## Ti3Re2AuHg in P4/mmm
r2SCAN results
mean atomic volume: 16.3 A^3/atom

## KBaScSiO5 in P63/mmc
r2SCAN results
mean atomic volume: 15.1 A^3/atom

## rhombohedral Rb$_3$Na$_2$CuSb$_2$ in R-3m, #166
r2SCAN+rVV10 results
mean atomic volume: 32.4 A^3/atom

## Zr3Sb2N2 in R-3m
r2SCAN results
mean atomic volume: 18.7 A^3/atom

## KCu3Zr2O6 in P63/mcm
r2SCAN results
mean atomic volume: 14.9 A^3/atom

## monoclinic zinc tantalate in C2, #5
PBEsol results
mean atomic volume: 12.3 A^3/atom
observed: ZnTa2O6 (Pbcn): volume 11.32 Å³/atom (diffraction)

## trigonal BaSr$_2$BiI$_3$ in P3$_1$21, #152
HSE06 results
mean atomic volume: 45.8 A^3/atom

## hexagonal Pd$_4$Hg$_2$SbTe$_2$ in P6$_3$/mmc, #194
r2SCAN results
mean atomic volume: 21.4 A^3/atom

## hexagonal RbNaHo$_2$O$_4$ in P-6m2, #187
PBEsol results
mean atomic volume: 15.3 A^3/atom

## monoclinic NaNi$_2$Al$_2$Ge$_2$SbO$_{12}$ in C2, #5
r2SCAN+U results
mean atomic volume: 12.0 A^3/atom

## triclinic Zn$_{20}$Ge$_2$Si$_{18}$AsN$_{39}$ in P1, #1
r2SCAN results
mean atomic volume: 10.6 A^3/atom

## rhombohedral In$_2$SeS$_2$ in R-3m, #166
r2SCAN+rVV10 results
mean atomic volume: 23.3 A^3/atom

## AuHf30SbC15TeBr28 in Cm
r2SCAN results
mean atomic volume: 23.8 A^3/atom

## tetragonal Ag$_2$AlBSe$_4$ in I-4, #82
HSE06 results
mean atomic volume: 21.9 A^3/atom

## hexagonal Ni$_3$GeTe$_2$ in P6$_3$/mmc, #194
r2SCAN+rVV10 results
mean atomic volume: 18.1 A^3/atom

## orthorhombic barium metasilicate in Pnma, #62
r2SCAN results
mean atomic volume: 14.8 A^3/atom

## orthorhombic Hf$_3$PdSb$_7$ in Pmm2, #25
r2SCAN results
mean atomic volume: 23.9 A^3/atom

## hexagonal InTa$_2$WSe$_6$ in P-6, #174
r2SCAN results
mean atomic volume: 25.3 A^3/atom

## Ag2HgSiSe4 in I-4
r2SCAN+rVV10 results
mean atomic volume: 25.4 A^3/atom

## orthorhombic HfGeSi in Cmcm, #63
r2SCAN results
mean atomic volume: 17.0 A^3/atom

## monoclinic NaSnSi$_3$P$_4$ in C2/m, #12
r2SCAN+rVV10 results
mean atomic volume: 22.2 A^3/atom

## orthorhombic SrLaYO$_4$ in Pnma, #62
r2SCAN results
mean atomic volume: 15.5 A^3/atom

## orthorhombic Cs$_4$NbAlSb$_4$ in I222, #23
r2SCAN+rVV10 results
mean atomic volume: 43.0 A^3/atom

## orthorhombic Ba$_3$GeO in Imma, #74
r2SCAN+rVV10 results
mean atomic volume: 30.4 A^3/atom

## monoclinic AcVO$_4$ in P2$_1$/c, #14
r2SCAN+rVV10 results
mean atomic volume: 14.7 A^3/atom

## chalcopyrite copper indium ditelluride
HSE06 results
mean atomic volume: 30.6 A^3/atom
observed: volume 29.33 Å³/atom (diffraction)

## trigonal Ti$_{10}$Hg$_2$PbB$_{16}$ in P3m1, #156
r2SCAN results
mean atomic volume: 10.6 A^3/atom

## Ca2GeSiN4 in I-4
r2SCAN+rVV10 results
mean atomic volume: 12.4 A^3/atom

## LiPt4 in P63/mmc
r2SCAN results
mean atomic volume: 20.9 A^3/atom

## orthorhombic AlV$_2$O$_2$(BO$_3$) in Pbam, #55
r2SCAN+U results
mean atomic volume: 9.4 A^3/atom

## monoclinic Ag$_2$CdGeTe$_2$Se$_2$ in C2, #5
r2SCANh results
mean atomic volume: 29.1 A^3/atom

## BaThRh2 in Pmmn
r2SCAN results
mean atomic volume: 26.6 A^3/atom